SevenNet-0 (machine-learned potential) gives Cu2PtNi [P3m1] a volume of 12.8 Å³/atom. PET-OMat-S (machine-learned potential) gives VFeNiSi [I-4m2, #119] a volume of 11.4 Å³/atom. PBE gives fluorite CdF2 a volume of 13.8 Å³/atom. In experiments on it, the volume is 13.03 Å³/atom (diffraction). PBEsol predicts that LaZrNO2 [Pmma, #51] (external pressure of 10 GPa) has a volume of 13.4 Å³/atom. LDA gives Hf2WVO8 [Cmmm, #65] a volume of 11.4 Å³/atom. PBE predicts that LiFe2CuO6 [R32, #155] (remark: not the ground state) has a volume of 9.2 Å³/atom. PBEsol gives In2GaAl2As5 [R3m, #160] a volume of 24.9 Å³/atom. PBE gives CuAu-I-type PtMn (remark: doubtful: the run may have ended in a false, metastable or unconverged electronic or spin state) a volume of 14.6 Å³/atom. In the lab, PtMn (P4/mmm) shows a volume of 14.66 Å³/atom (diffraction).